Simulation summary

We ran GGA-PBEsol on monoclinic Ni1 Pd1 Si2(010) (P2₁/m, no. 11) (8.5 Å film) and found that its electronic density of states near the Fermi level (within about 0.2 eV) is 0.409 states/eV per atom.

We ran GGA-PBEsol on tetragonal Mn1 Na1 P1 (P4/nmm, no. 129) and found that its electronic density of states near the Fermi level (within about 0.2 eV) is 0.525 states/eV per atom, its DOS spin polarization near EF is -35.40 % and its largest single-site spin moment (m_max) is 1.302 Bohr magnetons. Experiment gives it an ordered moment of 3.63 μB (for Mn, at 15 K, by neutron diffraction).

We ran GGA-PBEsol on ω-Ti(0001) (13.2 Å film) and found that its electronic density of states near the Fermi level (within about 0.2 eV) is 1.341 states/eV per atom.

We ran GGA-PBE on the (110) surface of NiCuAl2 (P4/mmm) (8.2 Å film) (remark: doubtful) and found that its electronic density of states near the Fermi level (within about 0.2 eV) is 0.365 states/eV per atom.

We ran GGA-PBEsol on a (101̄0)-oriented film of ordered W₀.₅Mo₀.₅Ge (about 8 Å thick, with Si for the outermost Ge) and found that its electronic density of states near the Fermi level (within about 0.2 eV) is 0.709 states/eV per atom.

When hexagonal Hf3 Sb1 (P6₃/mmc, no. 194) is calculated with PBE+rVV10L, the electronic density of states near the Fermi level (within about 0.2 eV) is 1.203 states/eV per atom.

When trigonal N1 Nb1 Ta1(112̄0) (P3m1, no. 156) (4.7 Å film) is calculated with BLYP, the electronic density of states near the Fermi level (within about 0.2 eV) is 0.794 states/eV per atom.

When orthorhombic ordered W₀.₅Mo₀.₅(010) (Cmmm, no. 65) (13.5 Å film) is calculated with optB88-vdW, the electronic density of states near the Fermi level (within about 0.2 eV) is 0.722 states/eV per atom.

We ran GGA-PBE on tetragonal N3 Nb1 Ti2 (I4/mmm, no. 139) and found that its electronic density of states near the Fermi level (within about 0.2 eV) is 0.443 states/eV per atom.

We ran r²SCAN on tetragonal Ge2 Ir1 Ni1 Pd2(100) (P4/nmm, no. 129) (5.6 Å film) and found that its electronic density of states near the Fermi level (within about 0.2 eV) is 0.509 states/eV per atom.

We ran GGA-PBE on hexagonal ordered Rb₃P₀.₅As₀.₅(112̄0) (P6̄m2, no. 187) (15.3 Å film) (remark: doubtful) and found that its electronic density of states near the Fermi level (within about 0.2 eV) is 0.285 states/eV per atom.

We ran r2SCAN+rVV10 on tetragonal O2 Os1 (P4₂/mnm, no. 136) and found that its electronic density of states near the Fermi level (within about 0.2 eV) is 0.378 states/eV per atom.